Simulation summary

Compound & Space group & Theory & Remark & Volume [Å3/atom] & expt. \\
\hline
Sc6CuTe2 (scandium copper telluride) & P-62m & HISS & - & 22.0 & - \\
Ti-Ta compound TiTa5 & P2_1/m & r2SCAN+D3(BJ) & - & 17.6 & - \\
Rh-Pt compound RhPt4 & R-3m & r²SCAN & - & 15.0 & - \\
ScGa2CrO6 (scandium gallium chromium oxide) & R3 & HSE06 & - & 10.2 & - \\
In4BiSb3 (indium bismuth antimonide) & I4mm & r²SCAN & doubtful: it relaxed to a cell whose proportions differ from the given one's by over 8% & 30.5 & - \\
Cu2ZnSnSe2Te2 & Fmm2 & r²SCAN & - & 25.8 & - \\
Mg-Tm compound MgTm & Pm-3m & MACE-MPA-0 (machine-learned potential) & - & 26.5 & volume 26.24 Å³/atom (diffraction) \\
Mg6Bi2N (magnesium bismuth nitride) & Fm-3m & PET-MAD-S 1.6 (machine-learned potential) & - & 20.4 & - \\
gallium(III) telluride (Ga2Te3) & Cc & HSE06 & - & 31.9 & - \\
ordered HfS1.75Se0.25 & Cm & MACE-MPA-0+D3(BJ) (machine-learned potential) & - & 21.9 & - \\
Bi3SbGe2O10 & P1 & PBEsol & - & 14.3 & - \\
HfSeTe & C2/m & rVV10 & - & 28.8 & - \\
ScFeCo2Sb2 (scandium iron cobalt antimonide) & Pmn2_1 & MACE-MPA-0 (machine-learned potential) & - & 17.7 & - \\
SiS & Cmc21 & HSE06+D3(BJ) & - & 21.3 & - \\
SrScAs (strontium scandium arsenide) & I4/mmm & PBEsol & - & 25.3 & - \\
Y10FeNiTe8 (yttrium iron nickel telluride) & P4/m & MACE-MPA-0 (machine-learned potential) & - & 28.4 & - \\
B1 lanthanum arsenide & - & r²SCAN & - & 29.8 & volume 29.09 Å³/atom (diffraction) \\
Co6BSiGe & P-6 & SevenNet-0 (machine-learned potential) & doubtful: it relaxed to a cell whose proportions differ from the given one's by over 8% & 10.5 & - \\
Mg3HfZr2N6 (magnesium hafnium zirconium nitride) & C2/m & PBEsol & - & 11.2 & - \\
ZrSnSSe3 & P1 & rVV10 & - & 26.1 & - \\
WIr2Al8 & Immm & PBEsol & - & 15.0 & - \\
Pd-Co-In compound PdCoIn4 & P4/mmm & PBEsol & - & 20.2 & - \\
BaNiGe2 & R-3m & r²SCAN & - & 22.0 & - \\
Y8C2Bi3Sb & Amm2 & PBEsol & - & 25.6 & - \\
Ba-Mg-Ag compound BaMg6Ag4 & P-6m2 & PET-OMAD-S (machine-learned potential) & - & 22.2 & - \\
Lu3TeSe2H3 & R32 & SCAN+rVV10 & - & 16.0 & - \\
BaSrIr2Rh4In8 & P2/m & PET-OMat-S (machine-learned potential) & - & 22.6 & - \\
RbSe (rubidium selenide) & P-62m & SevenNet-0+D3(BJ) (machine-learned potential) & - & 38.1 & - \\
H6SeSBr2 & R3m & rev-vdW-DF2 & doubtful: it relaxed to a cell whose proportions differ from the given one's by over 8% & 15.7 & - \\
Co-Os-Ga compound Co3OsGa & Cm & optPBE-vdW & - & 12.0 & - \\
YSc2Hf3N6 (yttrium scandium hafnium nitride) & C2/m & r²SCAN & - & 11.9 & - \\
AuSbTe & C2/m & MS0 & - & 25.3 & - \\